Compound & Space group & System & Functional & Remark & Result & lab value \\
\hline
Sc$_{2}$ZrIn & P4/mmm & -1% (001) biaxial strain & PET-OMAD-S (machine-learned potential) & doubtful: it relaxed to a cell whose proportions differ from the given one's by over 8% & strain energy per atom 0.302 meV/atom; direction-averaged in-plane stress σ$_{ip}$ (positive for tension) -0.304 GPa & - \\
Ta$_{4}$Mo & R-3m & - & PBEsol & without LO-TO splitting & top zone-centre optical mode 208 cm-1 & - \\
LaBiO$_{2}$Te & I4mm & - & r2SCAN & - & electron effective mass m* 0.21 m_0 & - \\
HfZrMoZn & P4mm & - & r2SCAN & - & heat of formation -0.2 eV atom⁻¹ & - \\
FeB & P-6m2 & - & optB88-vdW & - & V/N 8 A^3/atom & FeB (Pnma): volume = 8.23 Å³/atom (300 K, diffraction) \\
Au$_{5}$Cu & P4/mmm & - & LDA & - & V/N 16 A^3/atom & - \\
Zr$_{4}$Si$_{2}$CN & P-3m1 & - & HSE06 & - & heat of formation -1.1 eV atom⁻¹ & - \\
YAl$_{2}$CNO & R-3m & lattice parameters set to ScAl$_{2}$CNO values & HISS & - & theoretical minimum direct band gap 2.146 eV & - \\
AlIn$_{3}$Sb$_{2}$Bi$_{2}$ & Fmm2 & - & r2SCAN & - & frequency of the highest optical mode at Γ in the computed cell 282.7 cm-1; ΔH$_{mix}$ relative to In$_{2}$SbBi (P-4m2) and Al$_{2}$SbBi (P-4m2) 3.386 meV/atom & - \\
ordered In$_{0.8}$Al$_{0.2}$Sb & Imm2 & - & PET-OMAD-S (machine-learned potential) & - & V/N 33 A^3/atom & - \\
Mg2Y3Sn & P-3m1 & - & PBEsol & - & V/N 26 A^3/atom & - \\
Sc$_{3}$Li$_{2}$Zn & P4/mmm & - & HSE06 & - & elastic tensor component C$_{33}$ 56.47 GPa; elastic tensor component C$_{44}$ 36.93 GPa; Poisson's ratio (Voigt–Reuss–Hill average) 0.248; longitudinal wave velocity of the polycrystalline aggregate 5.354 km s⁻¹; transverse acoustic velocity v$_{T}$ in polycrystalline form 3.099 km s⁻¹; elastic Debye temperature θ$_{D}$ 374.5 K & - \\
VCrC & P3m1 & lattice parameters set to HfCrC values & rMS-RPBEl & - & theoretical electronic band gap 0.0 eV & - \\
Sc$_{2}$MoAlGa$_{2}$ & C2/m & - & r2SCAN-L & - & V/N 18 A^3/atom & - \\
zinc-blende BeTe & - & - & SCAN & - & theoretical minimum direct band gap 3.997 eV & smallest direct gap = 4.1 eV (298 K) \\
Mg$_{2}$NiGa$_{3}$ & Pmm2 & - & r2SCAN+rVV10 & - & V/N 16 A^3/atom & - \\
YMgAl$_{4}$ & F-43m & - & MACE-MPA-0 (machine-learned potential) & - & arithmetic mean of the Voigt and Reuss shear moduli 31.73 GPa; Hill-averaged Young's modulus 82.98 GPa; elastic tensor component C$_{11}$ 115.5 GPa; elastic tensor component C$_{12}$ 50.10 GPa; elastic tensor component C$_{44}$ 31.11 GPa; Poisson's ratio (Voigt–Reuss–Hill average) 0.308 & - \\
Y$_{2}$ScInN$_{4}$ & P4/mmm & +3% (001) biaxial strain & r2SCAN+D3(BJ) & - & theoretical electronic band gap 0.0 eV & - \\
Cu$_{3}$Zr$_{2}$TiN$_{6}$ & C2/m & - & LDA & - & density of electronic states g(E) within roughly 0.4 eV on either side of the Fermi level 0.653 states/eV per atom & - \\
NbWMo$_{2}$Si$_{8}$ & P4/mmm & - & MS0 & - & V/N 14 A^3/atom & - \\
Ga3AlSb3As & Pm & - & rVV10 & doubtful: it includes the strain energy of another functional's geometry & heat of formation -0.2 eV atom⁻¹ & - \\
Rh$_{4}$TiAl$_{5}$ & P4/mmm & - & HSE06 & - & density of electronic states g(E) within roughly 0.2 eV on either side of the Fermi level 0.241 states/eV per atom & - \\
Zn8SnGe3O16 & Cm & - & PBEsol & - & heat of formation -1.5 eV atom⁻¹ & - \\
Cs$_{2}$La$_{2}$ZnCdS$_{6}$ & Amm2 & - & r2SCAN & - & V/N 31 A^3/atom & - \\
Sc2HfInC & P4/mmm & - & PBEsol & - & intrinsic resistivity at 300 K 25 μΩ·cm & - \\
Be$_{4}$S$_{3}$O & P-43m & - & PBEsol & - & frequency of the highest optical mode at Γ in the computed cell 702.5 cm-1; ΔH$_{mix}$ relative to BeS (F-43m) and BeO (F-43m) 175.8 meV/atom & - \\
CaMgS$_{2}$ & P4/mmm & +2.4% (001) biaxial strain & r2SCAN & - & V/N 21 A^3/atom & - \\
Li$_{2}$NaTa$_{3}$O$_{9}$ & P-3m1 & - & MACE-MPA-0+D3(BJ) (machine-learned potential) & - & V/N 12 A^3/atom & - \\
Cd$_{2}$SrBr$_{6}$ & P-62m & - & PBEsol & - & V/N 27 A^3/atom & - \\
BiAlPAs & P-4m2 & - & PBEsol & - & V/N 27 A^3/atom & - \\
Ba5SrS2Se4 & C2/m & - & PBEsol & doubtful & electron effective mass m* 0.41 m_0 & - \\
ZnSiO3 & Pm-3m & - & LDA & - & theoretical electronic band gap 0.0 eV & - \\